In2Al2P3As (R3m), -2.4% biaxial strain in the (0001) plane by PBE → reciprocal of the direction-averaged inverse hole effective mass 0.229 m0, E_strain 13.30 meV per atom, average in-plane normal stress (+ tensile, − compressive) -3.764 GPa
iron bismuth phosphide (FeBiP) (P21/c, No. 14) by PBE → maximum site-projected spin moment 0.000 Bohr magnetons
ordered Sn0.25Si0.75O2 (P-4m2, No. 115) by HSE06@PBE → calculated minimum direct band gap 5.578 eV
orthorhombic dicalcium stannide, +0.75% shear strain between [010] and [100] by r2SCAN → E_strain 0.162 meV per atom, shearing stress (τ) 0.216 GPa
CsSrBr3 (Pnma), -2.25% uniaxial strain along [010] by PBE (remark: doubtful) → reciprocal of the direction-averaged inverse hole effective mass 1.173 m0
zirconium tungsten ruthenium silicide (Zr3WRu2Si3) (Amm2, No. 38), +3% biaxial strain in the (001) plane by PET-OMAD-S (machine-learned potential) → E_strain 27.46 meV per atom, average in-plane normal stress (+ tensile, − compressive) 8.876 GPa
ordered W0.5Mo0.5Te2, nanosheet, -0.8% biaxial strain in its plane by r2SCAN → IP 4.92 eV
zinc germanium dinitride (R-3m, No. 166) by PBE → electron effective mass 0.40 m0
hafnium germanate (Cmmm, No. 65) by PBE → ε_s 22.0
SnSi2O6 (C222) by HSE06 → calculated minimum direct band gap 5.363 eV
Ga3P2N (Cc, No. 9), -0.8% uniaxial strain along [010] by HSE06@PBE → calculated band gap 1.76 eV
In4PAsSb2 (C2, No. 5) by SevenNet-0 (machine-learned potential) → atomic volume 32.1 Å³/atom
MnFeAs2O6 (Cm), +1% biaxial strain in the (001) plane, other dimensions held by PBE → DOS within ~0.2 eV of E_F 0.303 states/eV per atom, spin polarization ratio near the Fermi energy -53.41 %, maximum site-projected spin moment 3.858 Bohr magnetons, E_strain 1.257 meV per atom, average in-plane normal stress (+ tensile, − compressive) 1.824 GPa
ZrSn4S8Se2 (P3m1, No. 156), +1.5% biaxial strain in the (0001) plane, other dimensions held by PBE+D3(BJ) → electron effective mass 0.59 m0
barium tin titanium oxide (Ba3SnTi2O9) (P4/mmm, No. 123), -0.5% biaxial strain in the (100) plane by PBE → atomic volume 13.4 Å³/atom
aluminium thiophosphate (P-42c, No. 112) by PBE+D3(BJ) → atomic volume 23.3 Å³/atom [experimental value: AlPS4 (P222): volume 23.99 Å³/atom (diffraction)]